RhSn2 in Cmce (+1% uniaxial strain along [100]) was studied in r²SCAN (remark: doubtful: the average over energy may be far from the value at the Fermi level itself, and can even change the other way), where its density of states within about 0.4 eV of the Fermi energy equals 0.350 states/eV per atom.

Hf4Pt4Zn3Cd in P-1 (-1.2% biaxial strain in the (010) plane) was studied in GGA-PBEsol, where its density of states within about 0.4 eV of the Fermi energy equals 0.409 states/eV per atom, its E(ε) − E(0) equals 4.562 meV per atom and its ⟨σ∥⟩ (tension positive) equals -3.516 GPa.

Bi₄Se₃Te₃ in #160 ([112̄0] axis strained uniaxially by +0.8%) was studied in rev-vdW-DF2, where its volume per atom equals 31.8 Å^3/atom.

SnCaS₃ in #221 (under an applied pressure of 12 GPa) was studied in r²SCAN, where its theoretical band gap Eg equals 0.00 eV. As measured, SnCaS3 (orthorhombic, Pnma) has a band gap of 1.72 eV (film).

Within r²SCAN, CdYAsO in #129 is found to have a theoretical Eg^dir of 1.313 eV.

Within r²SCAN, ScHfCoZn in P4mm is found to have a volume per atom of 17.0 Å^3/atom.

Within PBEsol+U, VTiO₄ in #26 is found to have a net magnetization of 0.17 μB/atom.

Cu₅Ni₆Ru in #71 was studied in SevenNet-l3i5 (machine-learned potential), where its volume per atom equals 11.4 Å^3/atom.

LaLuO3 in P3m1 (-0.75% uniaxial strain along [11-20]) was studied in GGA-PBEsol, where its theoretical band gap Eg equals 4.02 eV. Experiment gives LaLuO3 (Pnma) an optical gap of 5.6 eV (at an unstated temperature, on a single crystal).

Within MVS, Co₆BGa₂ in #189 is found to have a net magnetization of 0.98 μB/atom.

NiTa₄ in #87 was studied in GGA-PBEsol, where its volume per atom equals 16.4 Å^3/atom.

Ga₂SbAs in #31 was studied in M11 (remark: doubtful: a label or description may not fit the structure that was computed), where its theoretical band gap Eg equals 4.03 eV. As measured, GaAs0.5Sb0.5 (alloy, F-43m) has a band gap of 0.81 eV.

Within GGA-PBEsol, CsKSe in P4/nmm is found to have a frequency of the lowest Γ-point optical mode (negative values denote imaginary frequencies) of 39.48 cm⁻¹, an average high-frequency dielectric constant of 3.917, a strong-absorption onset (α = 10 μm⁻¹) of 3.125 eV, an optical reflectance for 589 nm light of 16.03 %, an optical constant n at 589 nm of 2.336 and a k (589 nm) of 0.006.

InRh₂V₂ in #139 was studied in HSE12s, where its density of states within about 0.2 eV of the Fermi energy equals 0.498 states/eV per atom.

Within GGA-PBEsol, rock-salt lanthanum monosulfide (at the lattice parameters of ThS) (remark: doubtful) is found to have a ⟨vF⟩ of 7.652 10⁵ m/s.

C5H5ClIAs in P21/m (at 3 GPa) was studied in PBEsol+D3(BJ) (remark: doubtful), where its CBM effective mass equals 1.42 m_0.

ZnGeH₆ in #148 was studied in WC, where its density of states within about 0.2 eV of the Fermi energy equals 0.125 states/eV per atom.

Within SevenNet-l3i5 (machine-learned potential), AlScY₂O₆ in #148 (ε = +1.6% along [0001], all other strain components zero) is found to have an E(ε) − E(0) of 2.044 meV per atom and a uniaxial stress σ (positive in tension) of 3.459 GPa.

SnCu₂Sb in #187 (at the lattice parameters of Ni₂SnSb) was studied in HSE, where its density of states within about 0.2 eV of the Fermi energy equals 0.289 states/eV per atom.

Within PBEsol+DMFT, iron monostannide in #191 is found to have a largest local d moment surviving at long times in the paramagnet of 1.357 μ_B, a maximum instantaneous local moment of a d shell of 2.075 μ_B and an effective mass enhancement of 3.308.

Within GAM, Lu3IrCo2 in P-3m1 (on the lattice of Sc3IrCo2) is found to have a density of states within about 0.4 eV of the Fermi energy of 0.414 states/eV per atom, an electron spin polarization in an energy window around EF of 7.50 % and a max. atomic spin moment ms of 0.442 μ_B.

Ru₂Ge₃ in #15 was studied in mBEEF, where its theoretical Eg^dir equals 0.379 eV. Measurements on Ru2Ge3 (tetragonal (high-temperature), P-4c2) find a band gap of 0.34 eV (high-temperature phase, from resistivity, resistivity vs temperature).

Pd3Co2In2 in C2/m was studied in GGA-PBEsol, where its volume per atom equals 14.9 Å^3/atom.

Within rVV10, COSe in #160 (under an applied pressure of 4 GPa) is found to have a directional harmonic mean hole mass ⟨1/mh*⟩⁻¹ of 1.557 m_0.

Within HSE, Al₄Ru₂Ni₄Co in #156 (strained +2.25% in shear between [112̄0] and [11̄00]) is found to have a density of states within about 0.4 eV of the Fermi energy of 0.278 states/eV per atom, an electron spin polarization in an energy window around EF of -4.08 % and a max. atomic spin moment ms of 1.598 μ_B.

Within r²SCAN, AlMg₂NaSeS₃ in #8 ((010) in-plane biaxial strain of -1%) (remark: doubtful) is found to have a directional harmonic mean hole mass ⟨1/mh*⟩⁻¹ of 1.777 m_0.

ζ-Ti₄N₃ was studied in SCAN, where its density of states within about 0.2 eV of the Fermi energy equals 0.492 states/eV per atom.

Within LAK, ZrSrN₂ in #122 (under an applied pressure of 1.5 GPa) is found to have a theoretical band gap Eg of 2.93 eV.

cubic barium calcium tungstate was studied in MACE-MPA-0 (machine-learned potential), where its volume per atom equals 15.5 Å^3/atom. Measurements on Ba2CaWO6 (I4/m) find a volume of 14.76 Å³/atom (diffraction).

Within DD-r2SCANH, C₆H₁₄P₄O₄Te₂ in #2 ((001) in-plane biaxial strain of +1.2%) is found to have a theoretical band gap Eg of 1.66 eV.

lanthanum niobate in #141 was studied in r²SCAN, where its CBM effective mass equals 1.11 m_0.

Within r²SCAN, Ti2MnPt2CuAl2 in P-4m2 is found to have a single-crystal elastic constant C33 of 258.4 GPa, a single-crystal elastic constant C44 of 114.5 GPa, a νH of 0.306, a longitudinal acoustic velocity (polycrystalline average) of 5.604 km s⁻¹, a polycrystalline transverse sound velocity of 2.960 km s⁻¹ and a θD from the mean sound velocity of 409.2 K.